Task: estimate the PET-MAD-S 1.6+D3(BJ) (machine-learned potential) result for t-zirconia.
Answer: elastic stiffness constant C44 33.04 GPa and νH 0.314
In experiments on it, the Poisson's ratio is 0.31 (298 K, partially stabilised with 3 mol% Y2O3).

Task: estimate the PET-MAD-S 1.6 (machine-learned potential) result for rhombohedral HgSnN₂ [R3m].
Answer: elastic stiffness constant C44 28.40 GPa, νH 0.366, longitudinal wave velocity of the polycrystalline aggregate 4.044 km/s, isotropic aggregate VS 1.860 km/s and Debye temperature from elastic constants 245.9 K

Task: estimate the DFT (PBEsol) result for tetragonal Cs₂NiO₂ [I4/mmm] (in the Rb₂NiO₂ lattice).
Answer: elastic stiffness constant C44 6.20 GPa, largest local magnetic moment (spin contribution) 1.161 μB and νH 0.394

Q: What does PET-OMAD-S (machine-learned potential) give for Sn2SbAuS5 [P3m1]?
A: The elastic stiffness constant C44 is 6.53 GPa.

Q: What does MACE-MPA-0 (machine-learned potential) give for rhombohedral ordered NiSi₀.₂₅Ge₀.₇₅ [R3]?
A: The elastic stiffness constant C44 is 38.61 GPa.

Task: estimate the DFT (PBEsol) result for W [Im-3m].
Answer: elastic stiffness constant C44 152.0 GPa, νH 0.290, longitudinal wave velocity of the polycrystalline aggregate 5.243 km/s, isotropic aggregate VS 2.853 km/s and Debye temperature from elastic constants 378.3 K
As measured, W (Im-3m) has a C44 of 153 GPa (single crystal), a Poisson's ratio of 0.28 (polycrystal, 295 K), a longitudinal speed of sound of 5174 m/s, or 5.174 km/s (bcc, 298 K), a transverse speed of sound of 2870 m/s (bcc) and a Debye temperature of 310 K (bcc, 298 K).

Q: What does DFT (PBE) give for tetragonal silver indium telluride [I-42d]?
A: The elastic stiffness constant C44 is 18.70 GPa, the νH is 0.337, the longitudinal wave velocity of the polycrystalline aggregate is 3.104 km/s, the isotropic aggregate VS is 1.540 km/s and the Debye temperature from elastic constants is 157.2 K.
When it is measured, the longitudinal speed of sound is 3.125 km/s (polycrystal, 295 K, ultrasonic pulse-echo), the transverse speed of sound is 1.504 km/s (polycrystal, 295 K, ultrasonic pulse-echo) and the Debye temperature is 156 K (chalcopyrite, calorimetric, 0 K value, low-temperature specific heat).

Task: estimate the PET-MAD-S 1.6 (machine-learned potential) result for bct Sn [I4/mmm].
Answer: elastic stiffness constant C44 1.86 GPa, νH 0.433, longitudinal wave velocity of the polycrystalline aggregate 2.779 km/s, isotropic aggregate VS 0.956 km/s and Debye temperature from elastic constants 107.9 K
Measurements on Sn (I41/amd) find a Poisson's ratio of 0.36, a longitudinal speed of sound of 3.32 km/s (polycrystal, 295 K) and a transverse speed of sound of 1.67 km/s (293 K, isotropic solid). Measurements on Sn (phase not stated) find a Debye temperature of 199 K (limit as T approaches 0 K).

Q: What does PET-OMat-S (machine-learned potential) give for chalcopyrite silver gallium sulfide?
A: The elastic stiffness constant C44 is 26.15 GPa, the νH is 0.349, the longitudinal wave velocity of the polycrystalline aggregate is 4.386 km/s, the isotropic aggregate VS is 2.111 km/s and the Debye temperature from elastic constants is 251.7 K.
Measurements on AgGaS2 (I-42d) find a C44 of 24.9 GPa (average of published measurements), a Poisson's ratio of 0.37 and a Debye temperature of 255 K (T → 0 K).

Task: estimate the MACE-MPA-0 (machine-learned potential) result for rhombohedral ScIn₂AlO₆ [R3].
Answer: elastic stiffness constant C44 73.31 GPa, νH 0.298, longitudinal wave velocity of the polycrystalline aggregate 6.934 km/s, isotropic aggregate VS 3.722 km/s and Debye temperature from elastic constants 545.5 K

Task: estimate the PET-OMat-S (machine-learned potential) result for rhombohedral Mn₂NiAuSb₂ [R3m].
Answer: elastic stiffness constant C44 29.17 GPa

Task: estimate the MACE-MPA-0+D3(BJ) (machine-learned potential) result for rhombohedral In₃ScO₆ [R3].
Answer: elastic stiffness constant C44 66.30 GPa

Q: What does MACE-MPA-0 (machine-learned potential) give for tetragonal ordered In₀.₅Ga₀.₅N [P-4m2]?
A: The elastic stiffness constant C44 is 78.93 GPa, the νH is 0.292, the estimated Vickers hardness (empirical correlation) is 8.812 GPa, the longitudinal wave velocity of the polycrystalline aggregate is 5.566 km/s, the isotropic aggregate VS is 3.015 km/s and the Debye temperature from elastic constants is 418.2 K.

Q: What does r2SCAN meta-GGA give for fcc gold?
A: The elastic stiffness constant C44 is 26.10 GPa.
Experiment gives it a C44 of 42 GPa (fcc, 298 K).

Task: estimate the DFT (PBE) result for simple cubic arsenic.
Answer: elastic stiffness constant C44 24.23 GPa

Q: What does SevenNet-0 (machine-learned potential) give for trigonal LaBiGa₂O₆ [P-3m1]?
A: The elastic stiffness constant C44 is 80.69 GPa.

Q: What does PET-OMat-S (machine-learned potential) give for tetragonal TiWRuAg [P4mm]?
A: The elastic stiffness constant C44 is 91.50 GPa, the νH is 0.321, the longitudinal wave velocity of the polycrystalline aggregate is 4.492 km/s, the isotropic aggregate VS is 2.304 km/s and the Debye temperature from elastic constants is 303.1 K.

Task: estimate the PET-OMat-S (machine-learned potential) result for Cu2GaScSe4 [I-4].
Answer: elastic stiffness constant C44 21.26 GPa, νH 0.373, longitudinal wave velocity of the polycrystalline aggregate 4.080 km/s, isotropic aggregate VS 1.837 km/s and Debye temperature from elastic constants 214.9 K

Q: What does PET-OMAD-S+D3(BJ) (machine-learned potential) give for Mg5Se2Te3 [I-4m2]?
A: The elastic stiffness constant C44 is 15.30 GPa, the νH is 0.384, the longitudinal wave velocity of the polycrystalline aggregate is 3.892 km/s, the isotropic aggregate VS is 1.687 km/s and the Debye temperature from elastic constants is 184.3 K.

Task: estimate the EAM (force field) result for Co4Cu3Al7 [P3m1] (remark: doubtful: it relaxed to a cell whose proportions differ from the given one's by over 8%).
Answer: elastic stiffness constant C44 30.04 GPa, νH 0.326, longitudinal wave velocity of the polycrystalline aggregate 4.848 km/s, isotropic aggregate VS 2.465 km/s and Debye temperature from elastic constants 341.8 K

Task: estimate the PET-OMAD-S (machine-learned potential) result for trigonal In₂GaAs₃ [P3m1].
Answer: elastic stiffness constant C44 23.75 GPa, νH 0.287, estimated Vickers hardness (empirical correlation) 4.145 GPa, longitudinal wave velocity of the polycrystalline aggregate 4.094 km/s, isotropic aggregate VS 2.237 km/s and Debye temperature from elastic constants 249.3 K

Q: What does EAM (force field) give for PtNiCu2 [R-3m]?
A: The elastic stiffness constant C44 is 44.70 GPa, the νH is 0.350, the longitudinal wave velocity of the polycrystalline aggregate is 4.104 km/s, the isotropic aggregate VS is 1.970 km/s and the Debye temperature from elastic constants is 287.2 K.

Q: What does MACE-MPA-0 (machine-learned potential) give for tetragonal Mn₂Au₃Ni₃ [P-4m2]?
A: The elastic stiffness constant C44 is 70.87 GPa, the νH is 0.342, the longitudinal wave velocity of the polycrystalline aggregate is 4.155 km/s, the isotropic aggregate VS is 2.038 km/s and the Debye temperature from elastic constants is 279.8 K.

Q: What does DFT (PBE) give for rhombohedral lithium bismuthate [R-3]?
A: The elastic stiffness constant C44 is 1.16 GPa, the G_Hill is 21.72 GPa, the aggregate Young's modulus Y (VRH) is 57.79 GPa, the νH is 0.331, the longitudinal wave velocity of the polycrystalline aggregate is 3.611 km/s and the isotropic aggregate VS is 1.816 km/s.